Simulation summary

With DFT-PBEsol, we obtain for titanium nitride (TiN) (at a pressure of 3 GPa) a volume of 9 Å³/atom. When TiN (Fm-3m) at ambient pressure is measured, the volume is 9.51 Å³/atom (diffraction).

With DFT-PBE, we obtain for TaMoPt4Si6 in Pm (-0.8% uniaxial strain along [001]) a lattice constant a of 5.537 Å, a lattice constant b of 3.567 Å, a lattice constant c of 9.218 Å, a density of 11.18 g/cm³, a mean distance to the nearest neighbour of 2.460 Å and a shortest distance from Ta to its first shell of neighbours of 2.582 Å.

With DFT-PBE, we obtain for rhombohedral double perovskite Ba$_{2}$LaIrO$_{6}$ (-2.4% equibiaxial strain in (0001)) a density of states within about 0.2 eV of the Fermi level of 0.351 states/eV per atom, a spin polarisation near the Fermi level of -94.82 %, a largest spin moment on one atom of 0.861 μB, an energy relative to the unstrained cell of 7.804 meV/atom and a mean in-plane stress, positive in tension of -2.848 GPa.

Calculations on ZrTa3Si4 in Pmm2 with rSCAN yield a density of states within about 0.2 eV of the Fermi level of 0.404 states/eV per atom.

Calculations on 3C-SiC in F-43m (-2% biaxial strain in the (111) plane) with EDIP (force field) yield an energy relative to the unstrained cell of 13.60 meV/atom and a mean in-plane stress, positive in tension of -10.77 GPa.

Calculations on ordered SrHf$_{0.5}$Zr$_{0.5}$O$_{3}$ in P4/mbm with DFT-PBE yield a density of 6.381 g/cm³, a mean distance to the nearest neighbour of 2.201 Å, a lattice constant a of 5.799 Å and a lattice constant c of 8.373 Å.

Calculations on L12 LiAl$_{3}$ (+1.5% [111] uniaxial strain, lateral dimensions fixed) with CHGNet 0.3.0 (machine-learned potential) yield a lowest optical phonon at the zone centre (negative if imaginary) of 135.6 cm⁻¹.

Calculations on α-quartz-type gallium arsenate (+1% equibiaxial strain in (0001)) with SevenNet-l3i5 (machine-learned potential) yield an energy relative to the unstrained cell of 0.517 meV/atom and a mean in-plane stress, positive in tension of 0.558 GPa.